{"formula": "ZnFe3O2(PO4)2", "sg": "C2", "xc": "a study of an altermagnet's splitting in HSE06 (with r²SCAN+U's k-mesh correction)", "remark": "from a coarse k-mesh", "mean altermagnetic splitting in HSE06 [eV]": 0.296}
{"formula": "KPF6", "sg": "Immm", "observed": "KPF6 (Pa-3): volume = 14.32 Å³/atom (diffraction)", "xc": "DFT-r2SCAN", "volume [Å³ per atom]": 14}
{"formula": "magnesium thioaluminate", "sg": "Fd-3m", "observed": "MgAl2S4 (Pnma): volume = 19.10 Å³/atom (diffraction)", "xc": "DFT-PBE", "volume [Å³ per atom]": 19}
{"formula": "As2 Mn2 Na1", "sg": "P-3m1", "xc": "DFT-r2SCAN", "volume [Å³ per atom]": 21}